Simulation summary

Task: estimate the DFT-PBE result for trigonal TaPb2CGe2 (space group P3m1).
Answer: E_form 0.7 eV per atom

Q: What does DFT-r2SCAN give for trigonal In2ScAlN4 (space group P3m1) (with the lattice vectors of In2GaAlN4)?
A: The calculated direct band gap is 1.272 eV.

Task: estimate the r2SCAN+D3(BJ) result for sulvanite-type copper tantalum selenide (+1.6% [111] uniaxial strain).
Answer: conduction-band effective mass 1.05 m0

Task: estimate the DFT-r2SCAN result for hexagonal TiSiC2 (space group P6_3mc).
Answer: calculated bandgap 1.5 eV

Task: estimate the rSCAN result for hexagonal SiSn (space group P6_3/mmc) (remark: doubtful: it includes the strain energy of another functional's geometry).
Answer: E_form 0.5 eV per atom

Task: estimate the SevenNet-l3i5 (machine-learned potential) result for B2 RuTi (space group Pm-3m).
Answer: G_Hill 67.48 GPa, Young's modulus (Voigt–Reuss–Hill average) 185.1 GPa, single-crystal elastic constant C11 352.9 GPa, single-crystal elastic constant C12 184.4 GPa, single-crystal elastic constant C44 58.15 GPa and Poisson's ratio (Voigt–Reuss–Hill average) 0.372

Task: estimate the GW (G₀W₀@PBE) result for cubic InF3 (indium trifluoride) (space group Pm-3m) (under biaxial strain of -3% in the (110) plane, other dimensions fixed).
Answer: calculated bandgap 7.8 eV
Experimentally, unstrained InF3 (R-3c) has a band gap of 8.2 eV.

Task: estimate the DFT-PBE result for PdSi (space group P213).
Answer: density 7.680 g cm⁻³, ⟨dNN⟩ 2.580 Å, a-axis length 4.882 Å and average Pd-site bond length (13 nearest neighbors) 2.804 Å
Experiment gives PdSi (MnP type, Pnma) a density of 7.693 g/cm³ (X-ray density).

Task: estimate the DFT-PBE result for a sheet of SnSb2Te4 (remark: without LO-TO splitting).
Answer: top zone-centre optical mode 163 cm⁻¹

Task: estimate the DFT-PBE result for a two-dimensional crystal of CdSn5O6.
Answer: calculated direct band gap 1.599 eV

Q: What does DFT-PBE give for cubic PbHfO3 (space group Pm-3m) (started as Pmmm)?
A: The cell volume per atom is 14 A^3/atom.
Experimentally, PbHfO3 (Pbam) has a volume of 14.10 Å³/atom (100 K, diffraction).

Q: What does DFT-PBE give for HfZrSi2O8 (space group I-4m2)?
A: The a-axis length is 6.660 Å, the unit-cell edge length c is 6.018 Å, the density is 5.646 g cm⁻³, the ⟨dNN⟩ is 1.723 Å, the d_min(Hf–first shell) is 2.142 Å and the longest Hf bond length in the first coordination shell is 2.274 Å.